Calculated properties

According to B3PW91, wurtzite AlP has a calculated minimum direct band gap of 3.739 eV. Experimentally, AlP (zincblende, F-43m) has a smallest direct gap of 3.62 eV (298 K).

At the RPBE+SOC level, a two-dimensional crystal of Hf3ZrSe8 shows a calculated minimum direct band gap of 0.418 eV.

At the GW (G₀W₀@PBE) level, wurtzite ZnSe (space group P63mc) shows a calculated minimum direct band gap of 2.414 eV. As measured, it has a band gap of 2.79 eV (single crystal, 295 K, photoconductivity maximum).

At the PBE0@PBE level, orthorhombic SrBiO2I (space group #63) (under biaxial strain of -0.5% in the (010) plane) shows a calculated minimum direct band gap of 5.028 eV.

At the GGA-PBE level, hexagonal MoSeTe (space group #187) (sheared by +5.4% between the [11-20] and [1-100] axes) (remark: doubtful: the gap is so narrow that the bands may be crossed or inverted) shows a calculated minimum direct band gap of 0.511 eV.

At the LDA level, trigonal GeSiP2 (space group #156) (at 2 GPa) shows a calculated minimum direct band gap of 0.593 eV.

At the HSE06@PBE level, SiO2 (space group P6222) (+2% uniaxial strain along [0001], other dimensions held) shows a calculated minimum direct band gap of 7.586 eV. In the lab, unstrained SiO2 (P42/mnm) shows an optical gap of 8.75 eV (single crystal, 290 K, optical absorption threshold).

According to HSE06@PBE, a sheet of BN has a calculated minimum direct band gap of 6.107 eV.